First-principles data

- YC6 [Pm-3m]: TPSS (remark: without LO-TO splitting) highest zone-center phonon frequency 1492 cm-1
- TiNbN2 [P-6m2]: PBEsol (remark: without LO-TO splitting) highest zone-center phonon frequency 634 cm-1
- Zn2Pb [Fm-3m]: PET-OMAD-S (machine-learned potential) (remark: without LO-TO splitting) highest zone-center phonon frequency 119 cm-1
- AlB2-type molybdenum diboride, 4 GPa: PET-MAD-S 1.6 (machine-learned potential) (remark: without LO-TO splitting) highest zone-center phonon frequency 863 cm-1
- Pb3STe2 [P-3m1]: PET-OMAD-S (machine-learned potential) (remark: without LO-TO splitting) highest zone-center phonon frequency 163 cm-1
- MgCd2Te3 [P3m1]: PBEsol (remark: without LO-TO splitting) highest zone-center phonon frequency 256 cm-1
- TaBe2 [Fd-3m]: r²SCAN (remark: without LO-TO splitting) highest zone-center phonon frequency 658 cm-1
- zinc-blende indium(III) phosphide [F-43m], ε_[111] = -2%, uniaxial: PET-OMat-S+D3(BJ) (machine-learned potential) (remark: without LO-TO splitting) highest zone-center phonon frequency 302 cm-1; vs measured: unstrained InP (zincblende, F-43m): highest zone-centre phonon 308.2 cm⁻¹ (4.2 K, quoted from earlier work)
- RuIrGeTi [P4mm]: PBEsol (remark: without LO-TO splitting) highest zone-center phonon frequency 282 cm-1
- Ba2InVO6 [Fm-3m]: PBEsol (remark: without LO-TO splitting) highest zone-center phonon frequency 761 cm-1
- hcp Ag [P63/mmc]: EAM (force field) (remark: without LO-TO splitting) highest zone-center phonon frequency 166 cm-1
- LaCd2Ge2 [P-3m1]: r²SCAN (remark: without LO-TO splitting) highest zone-center phonon frequency 172 cm-1
- AlGa2N2P [I-4m2]: SevenNet-0 (machine-learned potential) (remark: without LO-TO splitting) highest zone-center phonon frequency 540 cm-1
- HfWN [P3m1]: MACE-MPA-0 (machine-learned potential) (remark: without LO-TO splitting) highest zone-center phonon frequency 398 cm-1
- Ta3VC2 [P3m1]: PBEsol (remark: without LO-TO splitting) highest zone-center phonon frequency 679 cm-1
- β-elemental tin [I41/amd], -2.4% biaxial strain parallel to (001): GFN1-xTB (tight binding) (remark: without LO-TO splitting) highest zone-center phonon frequency 234 cm-1; vs measured: unstrained Sn (beta-Sn, body-centred tetragonal, I41/amd): highest zone-centre phonon 125.1 cm⁻¹ (300 K, Raman scattering)